DFT results

When Nb4KrF22 (space group P1) is calculated with r2SCAN+rVV10, the bulk elastic modulus is 15 GPa.

When Sb2Te3 (space group P-3c1) is calculated with HSE06, the calculated lowest direct bandgap is 0.75 eV.

We ran HSE06+D3 on CsYZnTe3 (space group Cmcm) and found that its calculated lowest direct bandgap is 2.06 eV, its calculated E_g (with SOC) is 1.73 eV, its calculated density is 5.51 g/cm^3 and its formation energy with respect to competing phases is -17 meV atom⁻¹. As measured, it has a density of 5.229 g/cm³ (orthorhombic, 153 K, X-ray density).

When Sr2Si5N8 (space group Pnma) is calculated with r2SCAN+rVV10, the calculated density is 3.93 g/cm^3, the formation energy with respect to competing phases is -52 meV atom⁻¹ and the energy of cohesion is 5.88 eV/atom.

We ran r2SCAN on Ca4TiSnGe4F30 (space group R-3) and found that its magnetic moment per atom is 0.00 μB per atom.

We ran r2SCAN on KPt2Sn (0001) (space group P6_3/mmc) and found that its surface energy per unit area is 0.39 J m-2.

We ran HSE06 on Cs4NbAlAs4 (space group I222) and found that its calculated lowest direct bandgap is 1.19 eV and its calculated E_g (with SOC) is 1.09 eV.

We ran PBEsol on LuIr2B2 (105) (space group I4/mmm) and found that its vacuum work function is 3.73 eV.

When BiCuS2 (space group Pnma) is calculated with r2SCAN+D4, the ΔE_f is -0.37 eV/atom. When it is measured, the formation enthalpy is -138.2 kJ/mol (298 K, EMF).

When Cs6Li5AlAs2Te2Se2 (space group Ibam) is calculated with HSE06, the calculated energy band gap is 2.36 eV.

We ran HSE06 on HfSe2I2 (space group C2/m) and found that its calculated energy band gap is 2.07 eV.

We ran r2SCAN on SnV2CS2 (space group P-3m1) and found that its V/N is 15.2 Å³ per atom.

When Ag2ScAlSi4O12 (space group C2) is calculated with HSE06, the V/N is 11.1 Å³ per atom.

We ran r2SCAN+rVV10 on the (001) surface of Ge2TeSe (space group P21/m) and found that its surface energy per unit area is 0.22 J m-2.

When TlSiTe2 (space group P-42_1c) is calculated with r2SCAN+rVV10 (remark: with most of the surface rearranged), the area-weighted mean surface energy from the Wulff construction is 0.22 J m-2, the proportion of the equilibrium particle surface occupied by the dominant facet type is 56 %, the flatness of the equilibrium crystal shape is 1, the elongation of the equilibrium crystal habit is 1.55, the Wulff crystal sphericity is 0.88 and the formation energy E_f of 5 nm NPs is -0.113 eV/atom.

When MnAl (space group Pmma) is calculated with r2SCAN, the calculated energy band gap is 0.00 eV.

We ran r2SCAN on BiTi2O4 (space group C2/m) and found that its calculated density is 4.93 g/cm^3, its formation energy with respect to competing phases is 138 meV atom⁻¹, its energy of cohesion is 6.00 eV/atom and its total DOS at the Fermi energy is 0.24 per eV per atom.

We ran r2SCAN+rVV10 on GdO (space group P-3m1) and found that its V/N is 17.5 Å³ per atom.

When Ti3N4 (space group P-3m1) is calculated with r2SCAN, the ΔE_f is -1.49 eV/atom.

We ran r2SCAN on ZnScInSnO6 (01-12) (space group R3) and found that its surface energy per unit area is 1.39 J m-2.

We ran r2SCAN on Ti5Os4 (space group P-3m1) and found that its calculated density is 12.45 g/cm^3, its formation energy with respect to competing phases is 16 meV atom⁻¹, its energy of cohesion is 6.92 eV/atom and its total DOS at the Fermi energy is 0.33 per eV per atom.

When full-Heusler LiIrGa2 is calculated with r2SCAN+rVV10, the V/N is 13.6 Å³ per atom. Measurements on it find a volume of 13.53 Å³/atom (diffraction).

We ran derived from HSE06, and from the study of self-trapping (r2SCAN, with the carrier's self-interaction removed), with any spin-orbit correction on K3AgMg4(AsO4)2(PO4)2·4H2O (space group P1) and found that its calculated conduction band minimum relative to the small hole polaron level, with any spin-orbit correction to E_g is 1.99 eV.

When OsSi2P4 (120) (space group Pc) is calculated with r2SCAN (remark: may be polar), the surface energy per unit area is 1.42 J m-2.

We ran r2SCAN on AgPdF4 (11-1) (space group C2/m) and found that its surface energy per unit area is 0.40 J m-2.

We ran r2SCAN+rVV10 on Rb2CuNbTe4 (space group Fddd) and found that its calculated energy band gap is 1.32 eV.

We ran r2SCAN on TiTaMo (111) (space group Cm) and found that its surface energy per unit area is 2.42 J m-2.

We ran HSE06 on Ti2GeO6 (space group Pbcn) and found that its calculated lowest direct bandgap is 4.21 eV.

We ran r2SCAN+rVV10 on NaCu2AsS4 (001) (space group I-42m) and found that its surface energy per unit area is 0.49 J m-2.

We ran r2SCAN on rock salt ErSb and found that its modulus of rigidity (G) is 43 GPa and its E is 106 GPa.

When In19As14Te7 (space group P31m) is calculated with r2SCAN+rVV10, the ΔE_f is -0.34 eV/atom.

We ran r2SCAN on Ni7Zn3 (space group Cmmm) (remark: the magnetic order is undecided) and found that its magnetic moment per atom is 0.26 μB per atom.